Calculated properties

- Ba2NaAgCu2O4 (space group P-1, #2): r2SCAN volume 18 Å³ per atom
- ordered Ga0.75In0.25N (space group Cm, #8), (010) face, 8.3 Å film: r2SCAN electron affinity 4.4 eV
- PtNi2Al3 (space group Cmmm, #65), (100) face, 6.2 Å film: PBEsol surface energy 1.6 J/m²
- Pt2AgZn (space group P4/mmm), Au substituting for Ag, 1 in 8: PBEsol (remark: doubtful: it includes the strain energy of another functional's geometry) substitution energy 0.0 eV
- ordered Sb2Se1.5Te1.5 (space group C2/m, #12): PET-OMAD-S (machine-learned potential) volume 29 Å³ per atom
- BaMg2Pb2 (space group P4/nmm, #129), (100) face, 7.4 Å film: PBEsol density of states within about 0.2 eV of the Fermi level 0.598 states/eV per atom
- epsilon-MoO3, H substituting for O (site 2 of 3), 1 in 24: rev-vdW-DF2 (remark: doubtful: the moment doesn't fit the electron count, so bands are partly filled on this k-mesh) calculated widest gap near the Fermi level 0.389 eV, calculated gap between filled and empty levels 0.000 eV [experiment: undoped MoO3 (Pnma): band gap = 2.9 eV (direct)]
- InSbSe3, neutral In vacancy in a sheet, 35-atom cell: PBEsol (remark: doubtful) work function 5.8 eV
- chalcopyrite CuGaSe2, (110) face, 4.0 Å film: rev-vdW-DF2 (remark: doubtful: it includes the strain energy of another functional's geometry) surface energy 0.4 J/m²
- ordered TiSi0.5Ge0.5 (space group C2/m, #12), (010) face, 7.3 Å film: PBE work function 4.1 eV
- ordered SrHf0.5Zr0.5O3 (space group I4/m, #87), (100) face, 8.7 Å film: r2SCAN ionization potential 6.1 eV
- ordered Nb0.5Ta0.5SSe, 2D slab: r2SCAN work function 5.8 eV
- face-centered cubic Rh, (110) face, 4.0 Å film: PBE (remark: doubtful: it includes the strain energy of another functional's geometry) surface energy 2.4 J/m²
- PtCuAl3 (space group P-3m1, #164), Co substituting for Al (next to 6 Al, 1 Cu and 4 Pt), 1 in 18: PBE substitution energy 1.4 eV
- MnVO4 (space group P21/c), (001) surface, 4.9 Å film: PBE ionization potential 6.4 eV
- wurtzite ZnO (space group P63mc, #186), (10-10) face, 8.5 Å film: HSE06@PBE electron affinity 4.7 eV [experiment: electron affinity = 4.6 eV ((10-10) face)]
- SnSeS (space group Imma), (110) surface, 8.0 Å film: r2SCAN surface energy 0.3 J/m²
- Ge2PbC3 (space group P3m1), neutral O interstitial, 24-atom cell: r2SCAN density of states within about 0.4 eV of the Fermi level 0.086 states/eV per atom
- ε-TaN (space group P-62m, #189), (10-10) face, 16.5 Å film: PBEsol mean distance to the nearest neighbour 2.076 Å, distance between the film's outermost nuclei 14.61 Å, shortest distance between two atoms 2.036 Å
- NbS2 (space group P42/mnm, #136): PET-OMAD-S (machine-learned potential) volume 20 Å³ per atom
- rock-salt PbTe (space group Fm-3m), neutral Te vacancy, 32-atom cell, Te-rich: SevenNet-l3i5 (machine-learned potential) defect formation energy 1.5 eV
- MnP-type PtSi, (010) face, 3.6 Å film: optB88-vdW (remark: doubtful: it includes the strain energy of another functional's geometry) surface energy 1.2 J/m²
- HfSi, slab model of the (100) surface, about 14 Å thick, with Zr for the outermost Hf: WC density of states within about 0.2 eV of the Fermi level 0.523 states/eV per atom
- rokühnite (H4FeO2Cl2): PBE largest spin moment on one atom 3.315 μB
- 6R-CaSi2 (space group R-3m), (11-20) surface, 5.8 Å film: r2SCAN work function 3.7 eV
- HfZrO4 (space group P-4m2), neutral Zr interstitial, 24-atom cell, from the pure elements: rev-vdW-DF2 (remark: doubtful: it includes the strain energy of another functional's geometry) defect formation energy 3.6 eV
- ordered Mg0.25Zn0.75O (space group Pm, #6): WC volume 12 Å³ per atom
- RuIrNiCu (space group Pmm2), (110) surface, 4.4 Å film: LDA work function 5.3 eV
- rutile VO2, (001) face, 4.3 Å film: RPBE net moment 0.1 μB per atom
- CoNiAl2 (space group P4/mmm, #123), (110) face, 8.0 Å film: PBEsol work function 4.9 eV
- ScTaC2 (space group R-3m, #166), (11-20) face, 4.8 Å film: LDA work function 4.2 eV
- Li2CuO2 (space group Immm), (010) surface, 7.4 Å film: PBEsol surface energy 0.7 J/m²